Computed values

[r2SCAN] orthorhombic ordered Cd0.25Zn0.75S (Amm2), -1.6% biaxial strain in the (001) plane: V/N = 20.7 Å³ per atom
[MACE-MPA-0 (machine-learned potential)] orthorhombic BaCd3O4 (Cmmm): G_Hill = 21.81 GPa, modulus of elasticity (Hill average) = 57.94 GPa, highest Γ-point phonon frequency of the simulation cell = 492.6 cm^-1, ν_VRH = 0.328, isotropic aggregate VP = 3.827 km s⁻¹, speed of sound (shear waves, polycrystal) = 1.934 km s⁻¹
[PBEsol] rhombohedral In2NAs (R3m): calculated energy band gap = 0.00 eV
[PET-OMAD-S (machine-learned potential)] rhombohedral Nb2V3Al (R-3m) (remark: without LO-TO splitting): highest-frequency Γ mode without LO–TO splitting = 442 cm^-1
[r2SCAN] MoSnS4 (I-4): ΔEf = -0.40 eV atom⁻¹
[vdW-DF-cx] trigonal TiSi5C6 (P3m1): calculated energy band gap = 0.95 eV
[r2SCAN] monoclinic Cs4AuLiAs2 (C2/m) (remark: doubtful): effective mass of electrons = 0.44 m0
[PET-OMat-S (machine-learned potential)] cubic MoRuNiAl (F-43m): V/N = 13.7 Å³ per atom
[r²SCAN+D3(BJ)-ATM] triclinic KGaGeSeS3 (P1): effective mass of electrons = 0.60 m0
[r²SCAN+D3(BJ)-ATM] LiLuC2O6 (R-3): ΔEf = -2.32 eV atom⁻¹
[rVV10] trigonal VCr2S6 (P-31m): ΔEf = -0.78 eV atom⁻¹
[HSE06] cubic Y3ScO (Pm-3m): electronic density of states near the Fermi level (within about 0.2 eV) = 1.128 states/eV per atom
[HSE06] rhombohedral BaSrLaRuO6 (R3) (remark: not the ground state): lattice parameter a = 6.042 Å, length of lattice vector c = 14.34 Å, mass per unit volume = 6.164 g cm⁻³, mean distance to the closest neighbouring atom = 2.125 Å, minimum distance from Ru to its nearest neighbors = 1.949 Å, longest center-to-vertex distance in the Ru coordination polyhedron = 1.951 Å
[PET-OMat-S (machine-learned potential)] Ca4Fe (Pm-3m) (remark: without LO-TO splitting): highest-frequency Γ mode without LO–TO splitting = 221 cm^-1
[r2SCAN] BaCu3O4 (Cmmm): V/N = 14.9 Å³ per atom [experiment: volume 14.80 Å³/atom (diffraction)]
[vdW-DF2] trigonal Tl2ZrF6 (P-3m1), +3% biaxial strain in the (0001) plane: energy relative to the unstrained structure = 5.284 meV/atom, average of the two in-plane principal stresses (tension taken as positive) = 1.511 GPa
[SCAN+rVV10] trigonal ordered Mg0.25Cd0.75S (P3m1), -1.5% uniaxial strain along [0001]: V/N = 24.2 Å³ per atom
[TASK] triclinic AgAuBr2Cl2 (P-1): calculated energy band gap = 0.65 eV
[r2SCAN] hexagonal KLuO2 (P63/mmc) (remark: without LO-TO splitting): highest-frequency Γ mode without LO–TO splitting = 511 cm^-1
[vdW-DF3-opt1] orthorhombic Mg2ZnIn (Cmmm), on the lattice of Mg2AuIn: electronic density of states near the Fermi level (within about 0.2 eV) = 0.388 states/eV per atom
[r2SCAN] tetragonal HgCdZn6Se8 (P-42m): directional harmonic mean hole mass ⟨1/mh*⟩⁻¹ = 0.255 m0
[PBEsol] AgLa (Pm-3m) (remark: without LO-TO splitting): highest-frequency Γ mode without LO–TO splitting = 103 cm^-1
[optB86b-vdW] rhombohedral Ca2Pt3Ag (R-3m): ΔEf = -0.78 eV atom⁻¹
[PBEsol] rhombohedral AgAlS2 (R-3m), +1% biaxial strain in the (0001) plane: V/N = 19.6 Å³ per atom [experiment: unstrained AgAlS2 (P3m1): volume 18.14 Å³/atom (diffraction)]
[PBEsol+DMFT] TiCo2Ga (Fm-3m), +3% biaxial strain in the (001) plane: long-time d-shell moment in the paramagnet (maximum over sites) = 0.387 μ_B, largest instantaneous d-shell magnetic moment = 1.580 μ_B, effective mass enhancement = 1.784
[r2SCAN] tetragonal BeAgVO4 (I-4): ΔEf = -2.20 eV atom⁻¹
[vdW-DF] antiperovskite Mg3NAs (Pm-3m), at 2.5 GPa: calculated direct gap Eg,dir = 1.404 eV
[HSE06] Mn2As (P4/nmm), +2% uniaxial strain along [100]: total magnetic moment per atom = 2.95 Bohr magnetons per atom
[r2SCAN] hexagonal NaSe (P63/mmc): ΔEf = -1.00 eV atom⁻¹ [experiment: formation enthalpy -193.9 kJ/mol (reaction calorimetry in liquid ammonia)]
[HSE06] triclinic Ag2HgGeTeSSe2 (P1): calculated energy band gap = 0.78 eV
[r²SCAN+D3(BJ)] triclinic ScIn2AuO6 (P-1): directional harmonic mean hole mass ⟨1/mh*⟩⁻¹ = 1.811 m0
[r2SCAN] hexagonal ordered Si0.5Ge0.5 (P-6m2), +0.5% biaxial strain in the (0001) plane: energy relative to the unstrained structure = 0.630 meV/atom, average of the two in-plane principal stresses (tension taken as positive) = 1.076 GPa